Calculated properties

RuP3O9 (P-1, no. 2); HSE06; calculated least direct gap: 2.64 eV
Ra4ScWReO12 (R3m); r2SCAN; calculated least direct gap: 2.38 eV; calculated band gap with spin-orbit coupling: 2.23 eV
K2MgPu3O12 (P-1, no. 2); HSE06; calculated least direct gap: 2.51 eV
Ca2PdO3 (Immm); HSE06; calculated least direct gap: 2.36 eV; calculated band gap with spin-orbit coupling: 2.00 eV
Sr5Nb4O15 (P-3m1, no. 164); HSE06; calculated least direct gap: 4.12 eV; calculated band gap with spin-orbit coupling: 4.05 eV; vs expt.: Sr5Nb4O15 (P-3c1): optical gap 4.04 eV (at an unstated temperature, from the onset of diffuse reflectance, on a powder)
InAlSb2 (I-42d, no. 122); GW (G₀W₀@r2SCAN); calculated least direct gap: 1.41 eV; quasiparticle weight at valence top: 0.77; quasiparticle weight at conduction bottom: 0.78; calculated band gap with spin-orbit coupling: 1.20 eV; calculated least direct gap with spin-orbit coupling: 1.20 eV
Li4AlAsO6 (C2); HSE06; calculated least direct gap: 6.43 eV; calculated band gap with spin-orbit coupling: 6.17 eV
tetragonal dimagnesium cobalt pentahydride; HSE06; calculated least direct gap: 2.58 eV; calculated band gap with spin-orbit coupling: 1.32 eV; vs expt.: band gap 2.0 eV (empty Mg p-states to valence band edge, X-ray absorption and emission)
Cs2PaTeI5 (I4mm, no. 107); HSE06; calculated least direct gap: 2.10 eV; calculated band gap with spin-orbit coupling: 1.67 eV; calculated least direct gap with spin-orbit coupling: 1.79 eV
ScNpO4(OH)2 (P-1, no. 2); HSE06; calculated least direct gap: 2.99 eV; calculated band gap with spin-orbit coupling: 2.74 eV; calculated least direct gap with spin-orbit coupling: 2.74 eV
MnAl2Te4 (I-42m, no. 121); HSE06; calculated least direct gap: 2.18 eV; calculated band gap with spin-orbit coupling: 1.81 eV
C13H10O4 (P-1, no. 2); HSE06; calculated least direct gap: 2.92 eV; calculated band gap with spin-orbit coupling: 2.86 eV